We ran hybrid DFT (HSE06) on a free-standing 2D crystal of GeTe and found that its calculated band gap is 1.3 eV.
When the point defect Br_S (next to 3 V) in VScS2Se2 (space group P3m1) (1 of 8 replaced) is calculated with DFT (r2SCAN), the density of states within about 0.4 eV of the Fermi level is 0.361 states/eV per atom, the spin polarisation near the Fermi level is 8.23 %, the net spin moment of the cell is 4.368 μB and the largest spin moment on one atom is 1.123 μB.
When the neutral point defect Vac_Ga (next to 2 As and 2 Sb) in Ga3InSb3As (space group Amm2) (cell size N_atoms = 32) is calculated with DFT (LDA), the calculated gap between filled and empty levels is 0.000 eV.
When Co substituting for Ni (site 2 of 3) in Mn3PtNi8 (space group P4/mmm) (12.5% Co) is calculated with DFT (PBE), the density of states within about 0.4 eV of the Fermi level is 1.085 states/eV per atom, the spin polarisation near the Fermi level is -4.58 %, the net spin moment of the cell is 15.43 μB and the largest spin moment on one atom is 3.382 μB.
When As3P (space group Cm) is calculated with DFT (LDA) (remark: doubtful: it includes the strain energy of another functional's geometry), the formation energy is 0.1 eV per atom.
We ran DFT (LDA) on the (100) surface plane of Ga2In3PAs4 (space group Imm2) (film thickness 4.2 Å) (remark: doubtful: it includes the strain energy of another functional's geometry) and found that its surface energy is 0.6 J/m².
When a free-standing 2D crystal of Sb2Te3 (space group Pnma) (1 ML) is calculated with HSE06@PBE (remark: doubtful), the calculated band gap is 1.2 eV. In the lab, bulk Sb2Te3 (rhombohedral tetradymite-type, R-3m) shows a band gap of 0.24 eV (300 K, tunnelling spectroscopy).
When FeCo3 (space group Pm-3m) is calculated with DFT (LDA), the magnetic moment is 1.8 μB per atom.